DFT results

r2SCAN meta-GGA gives SnC (space group P3m1) (under biaxial strain of +0.8% in the (0001) plane) (remark: doubtful) an average electronic part of the relative permittivity of 9.555 and a directionally averaged long-wavelength refractive index of 3.091.

BLYP gives Zr2Cd (space group I4/mmm) a lowest optical-branch frequency at the BZ center (negative for an imaginary mode) of 78.40 cm^-1.

DFT (PBEsol) predicts that K4Li4SeS3 (space group I4mm) has a calculated density of 2.288 g/cc, a mean nearest-neighbour distance of 2.742 Å, a length of lattice vector a of 6.110 Å, a c lattice constant of 13.97 Å, an average distance from Se to its 4 nearest neighbors of 2.604 Å and an average distance from S to its 4 nearest neighbors of 2.509 Å.

r2SCAN meta-GGA predicts that In5Ga2Sb3As4 (space group R3m) (-1.2% uniaxial strain along [0001]) has a lowest optical-branch frequency at the BZ center (negative for an imaginary mode) of 23.08 cm^-1.

HSE06 hybrid DFT gives V3Mo2 (space group R-3m) (-2.25% uniaxial strain along [0001]) an electronic DOS in a window of about ±0.2 eV centered on the Fermi energy of 0.614 states/eV per atom, a strain energy of 4.126 meV per atom and a longitudinal stress in uniaxial tension (+) or compression (−) of -3.850 GPa.

DFT (PBEsol) gives Sr2FeH6 (space group Fm-3m) an effective mass of electrons of 1.08 m₀.

HSE06 hybrid DFT gives Rb3LaF6 (space group C2/m) a calculated minimum direct band gap of 7.810 eV.

QSGW predicts that alpha-WO3 (space group P4/nmm) (sheared by +4.5% between the [001] and [110] axes) has a calculated bandgap energy of 2.36 eV. In experiments on unstrained WO3 (P21/c), the band gap is 2.75 eV.

r²SCAN+D3(BJ)-ATM gives zinc blende ZnS (sheared by +6.75% between the [110] and [001] axes) a calculated bandgap energy of 2.50 eV. In experiments on unstrained ZnS (β, F-43m), the band gap is 3.66 eV.

r²SCAN+SOC predicts that W2TaVC4 (space group R-3m) has an electronic DOS in a window of about ±0.2 eV centered on the Fermi energy of 0.472 states/eV per atom.

WC gives Zr3IrZnNiAl3 (space group P-6) an atomic volume of 16.6 A^3/atom.

r2SCAN meta-GGA predicts that K2NaIrH6 (space group Fm-3m) (under biaxial strain of +0.8% in the (110) plane) has a lowest optical-branch frequency at the BZ center (negative for an imaginary mode) of 121.9 cm^-1, an average electronic part of the relative permittivity of 3.211 and a directionally averaged long-wavelength refractive index of 1.792.

PBEsol+D3 gives GeBr4 (space group I-42m) an atomic volume of 30.8 A^3/atom. When GeBr4 (P21/c) is measured, the volume is 34.68 Å³/atom (93 K, diffraction).

r2SCAN meta-GGA predicts that LaOsSi3 (space group I4mm) (under biaxial strain of -2% in the (001) plane) has a strain perpendicular to the (001) plane of 1.424 %.

optPBE-vdW gives Hf2ZrTi3Nb3Pd3 (space group Cmm2) an atomic volume of 18.0 A^3/atom.

MS-PBEl gives Ga2Al2N3P (space group Cmm2) (remark: doubtful: the gap is so narrow that the bands may be inverted) a hole conductivity effective mass (directional harmonic mean) of 0.533 m₀.

PBEsol0 predicts that Ba3Hf2PbO9 (space group P-3m1) (remark: without LO-TO splitting) has a highest phonon wavenumber at q = 0 (without LO–TO splitting) of 818 cm^-1.

CHGNet 0.3.0 (machine-learned potential) gives La4AlGa3 (space group Cm) (under biaxial strain of -1% in the (001) plane) (remark: doubtful: it relaxed to a cell whose proportions differ from the given one's by over 8%) a strain energy of 0.705 meV per atom and an average of the two in-plane principal stresses (tension taken as positive) of -0.417 GPa.

HSE06+D3 predicts that GaBr2I (space group C2/m) (P = 2 GPa) (remark: without LO-TO splitting) has a highest phonon wavenumber at q = 0 (without LO–TO splitting) of 319 cm^-1.

MACE-MPA-0 (machine-learned potential) gives NbCrN (space group P4/nmm) an atomic volume of 11.3 A^3/atom. Experimentally, it has a volume of 11.36 Å³/atom (diffraction).

HSE06 hybrid DFT gives AuBiS2 (space group R-3m) (+0.75% biaxial strain in the (0001) plane) an atomic volume of 29.0 A^3/atom.

BLYP predicts that BaSrPtO3 (space group C2/m) (remark: doubtful) has an effective mass of electrons of 0.41 m₀.

r2SCAN meta-GGA predicts that V4SnN2O (space group P-6m2) has a calculated density of 6.834 g/cc, a mean nearest-neighbour distance of 2.133 Å, a length of lattice vector a of 3.061 Å, a c lattice constant of 10.97 Å and a d_avg (V site to first-shell neighbours) of 2.069 Å.

HSE06 hybrid DFT gives LaIrAs (space group I4_1md) an electronic DOS in a window of about ±0.2 eV centered on the Fermi energy of 0.410 states/eV per atom.

mTASK predicts that Ga4TeSe2S (space group Pm) has a calculated bandgap energy of 2.02 eV.

MS-B86bl predicts that BaCaMo4O8 (space group Amm2) (uniaxial [001] strain of +3.6%, laterally clamped) has an electronic DOS in a window of about ±0.4 eV centered on the Fermi energy of 0.322 states/eV per atom.

HSE06 hybrid DFT gives rock salt TlBr a calculated bandgap energy of 3.01 eV. Experimentally, TlBr (Pm-3m) has a band gap of 2.8 eV.

MS2 gives Tl2CdZnF6 (space group Fm-3m) (on the lattice of Cs2CdZnF6) a calculated bandgap energy of 4.04 eV.

r2SCAN meta-GGA gives AgLaY (space group Cmcm) (remark: doubtful) an unscreened plasma energy averaged over polarisation directions of 3.241 eV and an orientation-averaged ρλ product of 16.76 10⁻¹⁶ Ω m².

r2SCAN meta-GGA gives CrB-type NiB (-4.5% strain applied along the [010] axis) a lowest optical-branch frequency at the BZ center (negative for an imaginary mode) of 220.2 cm^-1.

r²SCAN+rVV10 predicts that Zr3SSeTe4 (space group P3m1) has a lowest optical-branch frequency at the BZ center (negative for an imaginary mode) of 19.14 cm^-1.

SCAN+rVV10 predicts that BaCN2 (space group R-3m) (+0.5% biaxial strain in the (0001) plane) has a strain energy of 0.099 meV per atom and an average of the two in-plane principal stresses (tension taken as positive) of 0.355 GPa.